YSr₂F₇ [R3̄] was studied in r2SCAN meta-GGA, where its volume equals 14.9 Å³ per atom.
VCuO₃ [R3̄c] was studied in r2SCAN meta-GGA, where its volume equals 9.6 Å³ per atom.
VMnZn₃N₄ [Pmn2₁] was studied in r2SCAN meta-GGA, where its volume equals 11.9 Å³ per atom.
Within r2SCAN meta-GGA, YbHgI2 [P-3m1] is found to have a volume of 40.9 Å³ per atom.
BaCs₂Te₂O₈ [Cm] was studied in r2SCAN meta-GGA, where its volume equals 20.4 Å³ per atom.
Within r2SCAN meta-GGA, WSr₂O₄S [Pbcm] is found to have a volume of 18.9 Å³ per atom.
CrGe₄ [Im3̄m] was studied in r2SCAN meta-GGA, where its volume equals 18.7 Å³ per atom.
Within r2SCAN meta-GGA, MoScAgO₅ [C2/c] is found to have a volume of 14.4 Å³ per atom.
PdMnGe₂ [P2₁/m] was studied in r2SCAN meta-GGA, where its volume equals 16.1 Å³ per atom.
When MoS2 (R3m) is measured, the volume is 17.73 Å³/atom (diffraction). 1T'''-MoS2 [P31m] was studied in r2SCAN+rVV10, where its volume equals 18.5 Å³ per atom.
In the lab, SrAuSb (P63/mmc) shows a volume of 27.40 Å³/atom (diffraction). SrAuSb [F-43m] was studied in r2SCAN+rVV10, where its volume equals 28.2 Å³ per atom.
Within r2SCAN meta-GGA, Al₃Mn₂Mg₃ [P4/mmm] is found to have a volume of 17.0 Å³ per atom.